strontium diiodide(010) surface (Pbca, No. 61), 15.2 Å thin film by hybrid DFT (HSE06) => VBM depth below vacuum 7.16 eV
CeCoGe₃(100) surface (I4mm, No. 107), 6.4 Å thin film by optPBE-vdW => density of states within about 0.2 eV of the Fermi energy 1.545 states/eV per atom, spin polarization near E_F 60.11 %, largest atomic spin magnetic moment 0.691 μ_B
YSi₃ (I4/mmm, No. 139), Mo replacing Y (Mo_Y) (site 2 of 2), x_Mo = 25% by r2SCAN+SOC => density of states within about 0.4 eV of the Fermi energy 0.371 states/eV per atom
Sc₆NiGa₂ (P-62m, No. 189), neutral Sc self-interstitial (Scᵢ), 27-site supercell by DFT (r2SCAN) => maximum host-atom displacement 0.913 Å
Pd₃Au₃Cu₂(100) surface (Immm, No. 71), 5.9 Å thin film by r2SCAN+SOC => density of states within about 0.2 eV of the Fermi energy 0.571 states/eV per atom
Ta2NbVS10 (Pm) by r2SCAN+D3(BJ) => hole effective mass (harmonic mean over directions) 1.547 m0, mixing enthalpy with respect to Pm Nb₃VS₁₀ and Pm Ta₃VS₁₀ -0.922 meV/atom
Cr₃Mn₄(101) surface (I4/mmm, No. 139), 8.2 Å thin film by HSEsol => calculated bandgap energy 0.00 eV
ZrTaPtGe₂ (Cm, No. 8) by DFT-PBEsol => density of states within about 0.4 eV of the Fermi energy 0.485 states/eV per atom, G_Hill 51.37 GPa, polycrystalline Young's modulus (Hill) 140.8 GPa, max. Γ phonon freq. (computed cell) 278.6 1/cm, Poisson's ratio (Voigt–Reuss–Hill average) 0.370, polycrystalline longitudinal elastic wave velocity v_l 4.550 km/s
PbSnSTe(010) surface (Cm, No. 8), 6.4 Å thin film by HISS => VBM depth below vacuum 4.94 eV
Ir₃Rh₅Sn₄ (Pm, No. 6) by DFT-PBEsol => density of states within about 0.4 eV of the Fermi energy 0.664 states/eV per atom, G_Hill 74.57 GPa, polycrystalline Young's modulus (Hill) 201.1 GPa, mixing enthalpy with respect to Pnma Rh₂Sn and Pnma Ir₂Sn 3.192 meV/atom, Poisson's ratio (Voigt–Reuss–Hill average) 0.348, polycrystalline longitudinal elastic wave velocity v_l 4.806 km/s
germanium(II) selenide (R-3m, No. 166) by r2SCAN+rVV10 (remark: doubtful: the gap is so narrow that the bands may be crossed or inverted) => calculated min. direct gap 0.271 eV; vs observed: GeSe (orthorhombic layered, Pnma): smallest direct gap = 1.21 eV (300 K, photoreflectance)
W2Mo2GeSi7 (P4mm), neutral Ge-on-Mo antisite (next to 10 Si), 48-atom cell by r2SCAN+SOC => density of states within about 0.4 eV of the Fermi energy 0.191 states/eV per atom